{"formula": "CuSe", "sg": "F-43m", "case": "on the lattice of CuS", "xc": "PET-MAD-S 1.6 (machine-learned potential)", "B_0 [GPa]": 167}
{"formula": "Cs2AgTiF6", "sg": "Fm-3m", "case": "at 3 GPa", "xc": "HSE", "net spin moment [μB per atom]": 0.10}
{"formula": "HfSe6Sn2", "sg": "P-3m1", "xc": "r²SCAN+rVV10", "computed E_gap [eV]": 0.67}
{"formula": "AlGa3N2P2", "sg": "Cm", "xc": "PET-MAD-S 1.6 (machine-learned potential)", "lowest zone-centre optic mode frequency (negative when imaginary) [cm^-1]": 101.1}
{"formula": "A7 Sb", "case": "+2.4% biaxial strain in the (0001) plane", "xc": "GGA-PBE", "ΔE vs. the undeformed cell [meV/atom]": 10.16, "half-trace of the in-plane stress tensor (compression negative) [GPa]": 2.076}
{"formula": "O6SnSrTi2", "sg": "P4/mmm", "xc": "MACE-MPA-0 (machine-learned potential)", "Hill-averaged shear modulus G_H [GPa]": 91.85, "VRH Young's modulus [GPa]": 235.4, "single-crystal elastic constant C11 [GPa]": 303.9, "single-crystal elastic constant C12 [GPa]": 113.7, "single-crystal elastic constant C13 [GPa]": 115.4, "single-crystal elastic constant C33 [GPa]": 318.0}
{"formula": "V", "sg": "Im-3m", "xc": "GGA-PBE", "electronic density of states near the Fermi level (within about 0.2 eV) [states/eV per atom]": 1.802, "average band velocity magnitude at E_F [10⁵ m/s]": 3.863, "Hill-averaged shear modulus G_H [GPa]": 38.62, "VRH Young's modulus [GPa]": 108.2, "single-crystal elastic constant C11 [GPa]": 266.0, "single-crystal elastic constant C12 [GPa]": 140.2, "observed": "shear modulus = 47.9 GPa (by shock compression), Young's modulus = 131 GPa (bcc, 298 K), C11 = 230 GPa (single crystal, 298 K), C12 = 119 GPa (single crystal, 300 K)"}
{"formula": "H6LiPbTi", "sg": "F-43m", "case": "-1% biaxial strain in the (001) plane", "xc": "GGA-PBE", "net spin moment [μB per atom]": 0.06}
{"formula": "wurtzite AlN", "case": "+1% uniaxial strain along [11-20]", "xc": "GGA-PBE", "a-axis length [angstrom]": 3.130, "cell length c [angstrom]": 5.007, "ρ_calc [g/cm³]": 3.185, "mean nearest-neighbor separation [angstrom]": 1.903, "shortest Al nearest-neighbour distance [angstrom]": 1.903, "maximum distance from Al to its first-shell neighbors [angstrom]": 1.915, "observed": "unstrained AlN (P63mc): density = 3.3 g/cm³ (ceramic, 99% purity); unstrained AlN (wurtzite, P63mc): a = 3.111, c = 4.978 Å (bulk macrocrystals)"}
{"formula": "MAX-phase AlNTi2", "case": "-1.6% biaxial strain in the (0001) plane", "xc": "GGA-PBE", "computed E_gap [eV]": 0.00, "observed": "unstrained AlNTi2 (MAX phase, P63/mmc): band gap = 0 eV (a metal, no gap)"}
{"formula": "GaInS2", "case": "ultrathin sheet", "xc": "PBEsol+SOC", "remark": "doubtful", "ionization energy [eV]": 6.56}
{"formula": "Au2Cu2In3Sn", "sg": "Pmm2", "xc": "PET-OMat-S (machine-learned potential)", "Hill-averaged shear modulus G_H [GPa]": 21.48, "VRH Young's modulus [GPa]": 58.34, "polycrystalline Poisson's ratio ν (Hill average)": 0.358, "polycrystalline longitudinal sound velocity [km s⁻¹]": 3.108, "transverse wave speed c_T in a polycrystalline solid [km s⁻¹]": 1.462, "Θ_D (elastic) [K]": 179.5}
{"formula": "CaGe4HfRu4", "sg": "C2/m", "case": "+1.2% shear strain between [001] and [010]", "xc": "MACE-MPA-0 (machine-learned potential)", "ΔE vs. the undeformed cell [meV/atom]": 0.675, "shearing stress (τ) [GPa]": 1.020}
{"formula": "AlPt3Zn2", "sg": "P4/mmm", "xc": "PET-OMat-S (machine-learned potential)", "remark": "without LO-TO splitting", "highest Γ-point phonon frequency [cm^-1]": 336}
{"formula": "orthorhombic tridymite (O2Si)", "sg": "C2221", "case": "+1% uniaxial strain along [010]", "xc": "HSE06@PBE", "computed smallest direct gap [eV]": 7.330, "observed": "unstrained O2Si (P42/mnm): optical gap = 8.75 eV (single crystal, 290 K, optical absorption threshold)"}
{"formula": "FeNi", "sg": "R-3m", "xc": "rVV10", "net spin moment [μB per atom]": 1.53, "observed": "FeNi (alloy, Fm-3m): saturation moment per atom = 1.64 μB (magnetic induction)"}
{"formula": "InGa3P3As", "sg": "Cm", "case": "-1% biaxial strain in the (001) plane", "xc": "GFN1-xTB (tight binding)", "volume [Å^3/atom]": 23.1}
{"formula": "HfN3TiV", "sg": "I4mm", "case": "+0.5% biaxial strain in the (001) plane", "xc": "MACE-MPA-0 (machine-learned potential)", "volume [Å^3/atom]": 10.3}
{"formula": "SbB5P6", "sg": "Amm2", "xc": "PBE+D3", "electronic density of states near the Fermi level (within about 0.4 eV) [states/eV per atom]": 0.283}
{"formula": "BaGd2O5Pb", "sg": "P4/mbm", "xc": "PBE+U", "volume [Å^3/atom]": 16.8}
{"formula": "GeSi", "sg": "P21/m", "xc": "GGA-PBE", "shortest Si nearest-neighbour distance [angstrom]": 2.369, "maximum distance from Si to its first-shell neighbors [angstrom]": 2.438}
{"formula": "Na2Hf3Cl8", "sg": "R3m", "case": "+4.5% biaxial strain in the (11-20) plane, other dimensions held", "xc": "GGA-PBEsol", "ΔE vs. the undeformed cell [meV/atom]": 18.53, "half-trace of the in-plane stress tensor (compression negative) [GPa]": 2.843}
{"formula": "Fe2Ni", "sg": "P-3m1", "case": "-1% biaxial strain in the (0001) plane", "xc": "EAM (force field)", "ΔE vs. the undeformed cell [meV/atom]": 2.302, "half-trace of the in-plane stress tensor (compression negative) [GPa]": -3.322}
{"formula": "CsCl-type AlRu", "xc": "GGA-PBEsol", "single-crystal elastic constant C44 [GPa]": 136.9, "polycrystalline Poisson's ratio ν (Hill average)": 0.279, "polycrystalline longitudinal sound velocity [km s⁻¹]": 6.804, "transverse wave speed c_T in a polycrystalline solid [km s⁻¹]": 3.770, "Θ_D (elastic) [K]": 528.7, "observed": "Poisson's ratio = 0.28 (polycrystal, experimental column of Table 8)"}